DFT results

orthorhombic RaBaPb (space group Pnma, orthorhombic)
functional: HSE
calculated smallest direct band-gap energy Eg,dir: 0.15 eV

Mn9O10 (space group P2)
functional: r2SCAN+U
volume: 13.5 Å³ per atom

orthorhombic K2Cd2InP3 (space group Amm2, orthorhombic)
functional: HSEsol
calculated energy band gap: 1.19 eV

orthorhombic CsCuO (space group Cmcm, orthorhombic)
functional: r²SCAN
density: 4.51 g/cm3
formation energy with respect to competing phases: -59 meV/atom
crystal binding energy relative to isolated atoms: 3.54 eV/atom

tapiolite ferrous tantalate
functional: r²SCAN
volume: 11.5 Å³ per atom
measured: volume = 11.52 Å³/atom (diffraction)

tetragonal Rb2Eu2OTe2 (space group I4/mmm, tetragonal)
functional: r2SCAN+U, with Eu²⁺ and U = 5 eV
position of the lowest unoccupied 4f level (r2SCAN+U): 10.8 eV
position of the highest occupied 4f level (r2SCAN+U): 0.7 eV

GdNiSi2 (space group Cmcm)
functional: r²SCAN
net magnetization: 0.00 Bohr magnetons per atom

cubic BaNi2ThO6 (space group Fm-3m, cubic)
functional: r2SCAN+U
density: 8.43 g/cm3
formation energy with respect to competing phases: 213 meV/atom
N(EF): 0.12 per eV per atom

monoclinic NaY2InS4 (space group P2/m, monoclinic)
functional: HSEsol
net magnetization: 0.00 Bohr magnetons per atom

orthorhombic KPbFe2O3F3 (space group Pmc2_1, orthorhombic)
functional: r2SCAN+U
enthalpy of formation: -2.18 eV/atom

LuB3O6 (space group Cc)
functional: GGA-PBE
density: 6.00 g/cm3
crystal binding energy relative to isolated atoms: 6.74 eV/atom

tetragonal HgMn2O4 (space group I4_1/amd, tetragonal)
functional: r²SCAN
net magnetization: 0.00 Bohr magnetons per atom